Simulation summary

In3PAsSb [Imm2, #44] by r2SCAN meta-GGA -> lattice parameter a 4.380 Å, length of lattice vector b 4.381 Å, cell parameter along the c axis 18.53 Å
Al2PAs [R3m, #160] by r2SCAN meta-GGA -> electron band mass 0.32 m₀
melonite (NiTe2), neutral nickel on the tellurium site (NiTe), 27-atom supercell, Ni-rich conditions by rev-vdW-DF2 -> formation energy 1.28 eV
(010) SiO2 surface [Pna21, #33], 14.1 Å slab by MACE-MPA-0+D3(BJ) (machine-learned potential) -> surface formation energy 2.03 J m-2; vs experiment: SiO2 (amorphous): mean surface energy = 0.259 J/m² (296 K, heat of solution)
(11-20) InGaSb2 surface [P3m1, #156], 9.1 Å slab by r2SCAN meta-GGA (remark: doubtful: it includes the strain energy of another functional's geometry) -> surface formation energy 0.39 J m-2
body-centered cubic Li, silver at a substitutional site (AgLi), 1-in-54 replacement by r2SCAN meta-GGA -> density of electronic states g(E) within roughly 0.4 eV on either side of the Fermi level 0.445 states/eV per atom
(010) HfZrTi2O8 surface [Imm2, #44], 10.1 Å slab by r2SCAN meta-GGA -> surface formation energy 1.03 J m-2
ZnGeAs2, (110) film, about 8 Å thick by LAK -> ionization potential 5.15 eV
Pd4TeSe3S4 [P1] by DFT (PBE) (remark: doubtful: it includes the strain energy of another functional's geometry) -> energy of mixing ΔE_mix (reference states: PdSeS and PdTeS, both in space group Pca21) 6.424 meV per atom
(100) LaFeSi surface [P4/nmm, #129], 8.1 Å slab by SevenNet-l3i5 (machine-learned potential) -> surface formation energy 1.03 J m-2
Al2Cl5F [I4/mmm, #139] by r2SCAN meta-GGA (remark: doubtful) -> hole effective mass (harmonic mean over directions) 0.877 m₀
(010) PtNiSi2 surface [Pmc21, #26], 11.6 Å slab by r²SCAN+rVV10 -> workfunction 4.77 eV
Ru2P [Fm-3m], (111) surface, 6.3 Å film by DFT-LDA (remark: doubtful: it includes the strain energy of another functional's geometry) -> surface formation energy 2.26 J m-2
NaPd3 [I4/mmm, #139], substitutional platinum impurity at the palladium site (PtPd) (site 1 of 2), 1-in-24 replacement by PET-OMat-S (machine-learned potential) -> substitution energy -0.03 eV
Na2SnSe3 [P-1, #2] by DFT (PBEsol) -> volume per atom 26.4 Å^3/atom
Zr2TaC2N [I4/mmm, #139], substitutional titanium impurity at the zirconium site (TiZr), 1-in-10 replacement by DFT (PBEsol) -> substitution energy 0.16 eV
Bi2InSbTe3Se3 [Cm], sheet, 2 layers by DFT-LDA (remark: doubtful) -> ionization potential 5.42 eV
BaCuB2O5 [C2, #5], neutral oxygen vacancy (VO) (site 1 of 3), 27-site supercell, all Δμ = 0 relative to the elemental phases by SevenNet-l3i5+D3(BJ) (machine-learned potential) -> formation energy 5.07 eV
(11-20) InGaAsBi surface [R3m, #160], 11.0 Å slab by DFT (PBE) (remark: doubtful: it includes the strain energy of another functional's geometry) -> surface formation energy 0.39 J m-2
fcc Ca [Fm-3m, #225] by AM05 -> volume per atom 41.3 Å^3/atom; vs experiment: volume = 43.63 Å³/atom (299 K, diffraction)
BiSb3O4Br4, 2D form by WC (remark: doubtful) -> conduction band minimum below the vacuum level 4.97 eV
HfSnS4 [P-3m1, #164], neutral sulfur on the tin site (SSn), supercell size: 24 atoms by HSE06@PBE -> calculated maximum gap around the Fermi energy 1.797 eV, calculated gap between the highest occupied and lowest unoccupied levels 1.797 eV
Pb2Cd2SSe3 [Pm, #6], substitutional gallium impurity at the cadmium site (GaCd) (next to 1 S and 5 Se), dopant: Ga, 12.5% by r2SCAN meta-GGA -> calculated gap between the highest occupied and lowest unoccupied levels 0.000 eV
Ca6SiGeN2 [Fm-3m] by LAK -> formation enthalpy -0.71 eV per atom